Measurements on YIr2 (Fd-3m) find a formation enthalpy of -178.2 kJ/mol (powder, direct synthesis calorimetry at 1473 K). Within DFT-PBE, cubic Laves phase YIr2 is found to have a heat of formation of -0.8 eV per atom.
Within r2SCAN+U, BaV6O11 (P63/mmc) is found to have a net magnetic moment μ of 0.6 μB per atom.
Experiment gives ZrS3 (P21/m) a highest zone-centre phonon of 529 cm⁻¹ (298 K, Ag mode, Raman). ZrS3 (P21/m) was studied in r2SCAN0 (remark: without LO-TO splitting), where its highest-frequency Γ mode without LO–TO splitting equals 571 cm-1.
In experiments on In2Te3 (ZnS type, F-43m), the band gap is 1.02 eV (298 K). Within revPBE, In2Te3 (Imm2) is found to have a theoretical bandgap of 0.2 eV.
When Ni2NbAl (Fm-3m) is measured, a = 5.974 Å (Cu2MnAl type). Ni2NbAl (Fm-3m) was studied in revTPSS, where its a equals 5.931 angstrom.
monoclinic WO2 (P21/c) was studied in vdW-DF3-opt2, where its net magnetic moment μ equals 0.0 μB per atom.
When UAs2 (P4/nmm) is measured, a = 3.954, c = 8.116 Å (Cu2Sb type (C38), X-ray powder diffraction). Within MS2, UAs2 (P4/nmm) is found to have an a of 3.929 angstrom and a lattice parameter c of 7.970 angstrom.
Measurements on YSb (Fm-3m) find a volume of 29.28 Å³/atom (diffraction). Within r2SCAN+D3, NaCl-type YSb is found to have a cell volume per atom of 29 Å^3/atom.